First-principles data

1. GeSiCSn (R3m, No. 160): TM formation energy 0.31 eV per atom
2. NaAg4I5 (I4/mmm, No. 139): AM05 calculated smallest direct gap 2.001 eV
3. AgPt2Cu (Pmmm): LDA density of states within about 0.2 eV of the Fermi level 0.927 states/eV per atom, mean Fermi velocity 3.857 10⁵ m/s
4. YPdP (P63/mmc, No. 194), (0001)-plane biaxial strain: +3%: r²SCAN lowest optical phonon at the zone centre (negative if imaginary) 18.37 cm⁻¹
5. CsLiSnF6 (P312, No. 149), constrained to the CsLiTiF6 lattice: r²SCAN mean distance to the nearest neighbour 2.079 Å, mean distance from the Sn site to its 6 nearest neighbours 1.971 Å
6. PbS2 (Pnnm, No. 58): SevenNet-0 (machine-learned potential) volume 28.9 Å³ per atom
7. RbAuClF2 (C2/m, No. 12): rev-vdW-DF2 electron effective mass 4.23 electron masses
8. Au2AgAl (P4/mmm, No. 123): PBEsol formation energy -0.26 eV per atom
9. MnRuNiAl (F-43m, No. 216): PBEsol density of states within about 0.2 eV of the Fermi level 0.665 states/eV per atom, mean Fermi velocity 1.601 10⁵ m/s, spin polarisation near the Fermi level 72.05 %, largest spin moment on one atom 3.108 μB
10. Ru2Pt (I4/mmm, No. 139): LDA density of states within about 0.2 eV of the Fermi level 0.890 states/eV per atom, mean Fermi velocity 5.357 10⁵ m/s
11. ErMnFe4 (F-43m, No. 216): PET-OMat-S (machine-learned potential) bulk modulus 85 GPa
12. Au5Ag (P-62m, No. 189): EAM (force field) volume 16.9 Å³ per atom
13. stannite Cu2ZnSiTe4 (I-42m, No. 121), (100)-plane biaxial strain: +2.4%: PET-OMat-S+D3(BJ) (machine-learned potential) (remark: without LO-TO splitting) highest zone-center phonon 346 cm⁻¹
14. BaCaBiSbO6 (R3, No. 146): SOGGA11 calculated band gap 2.44 eV
15. MnFe2Si (Fm-3m), -1.5% uniaxial strain along [001]: AM05 magnetic moment 0.75 μB per atom; vs measured: unstrained MnFe2Si (Fm-3m): saturation moment per atom 0.575 μB (saturation magnetization)
16. TaW2B6 (R-3m, No. 166): PBEsol volume 8.8 Å³ per atom
17. MgRhNi2C (P4/mmm, No. 123): HSE06 (remark: doubtful: it includes the strain energy of another functional's geometry) formation energy -0.26 eV per atom
18. SrAl2TiO6 (R-3, No. 148), constrained to the BaAl2TiO6 lattice: HSE06+BSE binding energy of the lowest direct exciton 1.538 eV, energy of the lowest bright exciton 3.717 eV, refractive index at 589 nm with excitons 1.943
19. Zr2Se (P63/mmc): LDA density of states within about 0.2 eV of the Fermi level 0.517 states/eV per atom
20. BiGaO3 (Cm, No. 8), (001)-plane biaxial strain: +2%: LDA calculated band gap 2.42 eV
21. tetragonal copper nitroprusside (FeCuC5N6O), under biaxial strain of +2.4% in the (001) plane, other dimensions fixed: r²SCAN magnetic moment 0.07 μB per atom
22. AuAlS2 (P2/c, No. 13), +1.5% [001] uniaxial strain: PBEsol energy relative to the unstrained cell 1.423 meV/atom, uniaxial stress, positive in tension 1.634 GPa
23. rhombohedral Bi (R-3m), -0.8% biaxial strain in the (11-20) plane: HSE12 (remark: without LO-TO splitting) highest zone-center phonon 121 cm⁻¹; vs measured: unstrained Bi (rhombohedral, R-3m): highest zone-centre phonon 90 cm⁻¹ (single crystal, 300 K, Raman scattering)
24. Cd6ZnTe7 (R3m, No. 160): LDA formation energy -0.37 eV per atom